Simulation summary

| Compound | Symmetry | Method | Volume [Å³/atom] | experimental value |
|---|---|---|---|---|
| Sc3Mg3NiSi2 | P-62m | DFT-r2SCAN | 18 | - |
| LiCaH3 | Pnma | DFT-r2SCAN | 10 | - |
| Li2CaGe | P63mc | DFT-HSE06 | 21 | - |
| CaSnP2Se6 | P21 | r²SCAN+rVV10 | 25 | - |
| SnCl2 | Fm-3m | r²SCAN+rVV10 | 27 | SnCl2 (Pnma): volume 26.49 Å³/atom (diffraction) |
| LiSrNpN3 | Cmcm | DFT-r2SCAN | 14 | - |
| RbScO2 | R-3m | r²SCAN+rVV10 | 14 | RbScO2 (P63/mmc): volume 14.63 Å³/atom (diffraction) |
| RbV2O5 | Cc | DFT-r2SCAN | 17 | - |